| Formula | Space group | Case | Theory | Result | experiment |
|---|---|---|---|---|---|
| CdAu2SnSe3S | Cm | - | r2SCAN+rVV10 | volume 25.9 Å³/atom | - |
| stannite Cu2HgSnSe4 | I-42m | interstitial Li | the study of a defect (r2SCAN, against HSE06's band edges) | formation energy of the defect with the Fermi level at mid-gap, under growth conditions that favour it 0.43 eV; energy to form the interstitial from its elemental reservoir at a mid-gap Fermi level -1.54 eV | - |
| TaMn2B4 | Immm | - | r2SCAN | calculated bandgap energy 0.00 eV | - |
| rhombohedral aluminum carbide | R-3m | - | r2SCAN+rVV10 | ΔEf -0.23 eV per atom | formation enthalpy = -207.3 kJ/mol (298 K, solution calorimetry in hydrochloric acid) |